Simulation summary

Within HSEsol, hexagonal ZnTe in P6<sub>3</sub>mc is found to have a theoretical minimum direct band gap of 2.26 eV, a theoretical band-gap energy (incl. SOC) of 1.94 eV, a D<sub>calc</sub> of 5.72 g/cc and an E<sub>compound</sub> − E<sub>competing</sub> phases of 5 meV/atom. In the lab, ZnTe (P63mc) shows a band gap of 2.3 eV (nanostructure, micro-photoluminescence of single nanowires at room temperature). In the lab, ZnTe (cubic, F-43m) shows a density of 5.72 g/cm³ (298 K).
In2SiO5 in C2/c was studied in PBE0, where its theoretical minimum direct band gap equals 4.27 eV, its D<sub>calc</sub> equals 5.63 g/cc and its E<sub>compound</sub> − E<sub>competing</sub> phases equals 17 meV/atom.